First-principles data

CoCu5Sn6 (R-3), -3% biaxial strain in the (0001) plane / SevenNet-l3i5 (machine-learned potential) / volume 18.3 Å^3/atom
SrLaZnNbO6 (F-43m) / DFT-PBEsol / ΔE_f -2.89 eV/atom
layered perovskite Sr₂MoO₄, under uniaxial strain of -1.2% in the [110] direction / PET-MAD-S 1.6 (machine-learned potential) / elastic strain energy 0.814 meV per atom / σ (uniaxial, tension positive) -1.638 GPa
Ba₂CdTeS₆ (I4/m, tetragonal) / DFT (LDA) / volume 25.4 Å^3/atom
SnS₂ (Fd3̄m, cubic), (001) biaxial strain, ε = +1% / DFT-PBEsol / volume 24.3 Å^3/atom
Hf₃VS₈ (P2/m, monoclinic), under uniaxial strain of +2% in the [010] direction / PBE+D3(BJ) / a 6.085 angstrom / b 3.591 angstrom / c lattice constant 11.32 angstrom / ρ 5.660 g cm⁻³ / avg. NN distance r_NN 2.482 angstrom / shortest V nearest-neighbour distance 2.417 angstrom
W3MoO12 (Pmmm) / DFT-PBE / a 3.831 angstrom / b 5.417 angstrom / c lattice constant 10.83 angstrom / ρ 6.200 g cm⁻³ / avg. NN distance r_NN 1.914 angstrom
InGaS₃ (C2/m, monoclinic), (100) biaxial strain, ε = +1% / PBE0@PBE / calculated minimum direct band gap 2.222 eV [experimental value: unstrained InGaS3 (P61): band gap = 2.73 eV (imaging spectroscopic ellipsometry)]